Simulation summary

Task: estimate the PBE+U result for Ag₂Mn₂O₃ [P4₃2₁2, #96].
Answer: V/N 16.0 Å³/atom

Task: estimate the GGA-PBE result for alpha-Sn (at p = 3 GPa).
Answer: bulk modulus 50 GPa
Experimentally, Sn (diamond cubic (alpha), Fd-3m) at ambient pressure has a bulk modulus of 43 GPa.

Q: What does PBE+D3(BJ) give for W₃PtS₂Se₆ [P3m1, #156] (applied [11̄00]–[0001] shear of +6.75%)?
A: The mean nearest-neighbour (NN) spacing is 2.499 Å, the minimum first-shell coordination distance d_min of Pt is 2.533 Å and the distance from Pt to its farthest first-shell neighbor is 2.579 Å.

Task: estimate the GGA-PBEsol result for LiNbO3-type ZnGeO₃.
Answer: E_f -1.62 eV per atom

Q: What does PET-OMat-S (machine-learned potential) give for Au₂InAs [Pmn2₁, #31]?
A: The E_f is -0.04 eV per atom.

Q: What does PET-MAD-S 1.6 (machine-learned potential) give for YScGa₂N₄ [R3̄m, #166] (remark: without LO-TO splitting)?
A: The highest phonon wavenumber at q = 0 (without LO–TO splitting) is 674 1/cm.

Task: estimate the GGA-PBEsol result for TiNbGe₄ [F222, #22] (-1.5% (001) biaxial strain).
Answer: DOS near EF (about ±0.2 eV) 0.332 states/eV per atom, elastic strain energy 5.913 meV/atom and average in-plane stress (tensile positive) -4.176 GPa

Task: estimate the GGA-PBEsol result for KInTi₂O₆ [I4̄2m, #121] (at p = 4 GPa).
Answer: V/N 11.1 Å³/atom

Task: estimate the EAM (force field) result for CoNi₂Cu₄ [Imm2, #44] (uniaxial [010] strain of +1.5%).
Answer: V/N 11.5 Å³/atom

Task: estimate the PBE+U result for Li₃Cr₂FeO₆ [C2/m, #12].
Answer: magnetic moment 0.00 μB per atom

Task: estimate the GGA-PBEsol result for YLuAl₂O₆ [P3̄m1, #164] (-3.6% (0001) biaxial strain).
Answer: lowest optical phonon frequency at Γ (imaginary shown as negative) 92.93 1/cm

Task: estimate the r2SCAN meta-GGA result for CaSO₄ [F4̄3m, #216] (+2% strain along the [111] axis, no transverse cell relaxation).
Answer: static relative permittivity 3.3
In the lab, unstrained CaSO4 (Cmcm) shows a static permittivity of 5.6.